First-principles data

r2SCAN+D4 run on La3CuGeSe7 [P6_3] finished: theoretical band gap = 1.55 eV [experiment: band gap 2.0 eV (hexagonal, approximate value)]
B3LYP run on Cs2AgBiBr6 [Fm-3m] finished: theoretical band gap = 2.62 eV [experiment: band gap 1.95 eV (double perovskite, diffuse reflectance)]
DD-RSH-CAM run on Mg3Sb2 [P-3m1], on the r2SCAN+rVV10 structure (remark: without spin–orbit coupling, which may invert its bands) finished: theoretical band gap = 0.62 eV [experiment: band gap 0.82 eV (α, 298 K)]
PBE0 run on CuMnO2 [C2/m], on the r2SCAN+U structure finished: theoretical band gap = 2.65 eV
r2SCAN meta-GGA run on CsGdZnTe3 [Cmcm] finished: theoretical band gap = 1.75 eV [experiment: band gap 2.13 eV (single crystal, single-crystal optical absorption)]
r2SCAN+D3 run on Ca4GdO(BO3)3 [Cm] finished: theoretical band gap = 5.01 eV
PBE0 run on paraelectric SbSI [Pnma], on the r2SCAN+rVV10 structure finished: theoretical band gap = 2.88 eV [experiment: optical gap 1.95 eV (paraelectric, 300 K, optical absorption edge)]
evGW0 run on CsBiGeS4 [P2_1/c], on the r2SCAN+rVV10 structure finished: theoretical band gap = 3.20 eV [experiment: CsBiGeS4 (monoclinic): band gap 2.28 eV]
DD-RSH-CAM with spin-orbit coupling run on cotunnite-type PbBr2 [Pnma], on the r2SCAN+rVV10 structure finished: theoretical band gap = 4.05 eV [experiment: band gap 4.1 eV (8 K, two-photon excitation spectroscopy)]
r2SCANh run on Na6Si3OS8 [P21/c] finished: theoretical band gap = 4.73 eV [experiment: Na6Si3OS8 (monoclinic): band gap 3.57 eV]
QSGW with the vertex run on trigonal Te [P3121], on the r2SCAN+rVV10 structure finished: theoretical band gap = 0.56 eV [experiment: band gap 0.33 eV (hexagonal)]
DD-RSH-CAM with spin-orbit coupling run on B1 AgBr, on the r2SCAN structure finished: theoretical band gap = 2.90 eV [experiment: band gap 2.6 eV (NaCl structure, 298 K)]
G0W0 from r2SCAN run on Ba4Ga4SnSe12 [P-421c], on the r2SCAN+rVV10 structure finished: theoretical band gap = 2.92 eV [experiment: band gap 2.16 eV (tetragonal)]
revPBE+D3 run on antifluorite Rb2O [Fm-3m] finished: theoretical band gap = 1.59 eV
optB88-vdW run on α-BeBr2 finished: theoretical band gap = 5.14 eV
HSE06+D3 run on SrHI3O9 [P21/c] finished: theoretical band gap = 4.64 eV
DD-r2SCANH with spin-orbit coupling run on Ag2MoI4O14 [C2/c], on the r2SCAN structure finished: theoretical band gap = 3.77 eV
HSEsol run on Pb2V2O5(SeO3)2 [P-1] finished: theoretical band gap = 3.72 eV [experiment: Pb2V2O5(SeO3)2 (triclinic): band gap 2.39 eV]
HSE06 hybrid DFT run on NaBa2Cu3S5 [C2/m] finished: theoretical band gap = 1.70 eV
r2SCAN meta-GGA run on CrP4 [C2/c] finished: theoretical band gap = 0.00 eV
r2SCAN-L run on TaCl4 [C2/m] finished: theoretical band gap = 1.31 eV
QSGW run on rock-salt NaBr, on the r2SCAN+rVV10 structure finished: theoretical band gap = 8.28 eV [experiment: band gap 7.5 eV (NaCl structure, approximate value)]
CAM-B3LYP run on black orthorhombic CsPbI3, on the r2SCAN+rVV10 structure finished: theoretical band gap = 4.68 eV
vdW-DF3-opt2 run on LiSrAl3N4 [P-1] finished: theoretical band gap = 2.91 eV [experiment: optical gap 4.7 eV]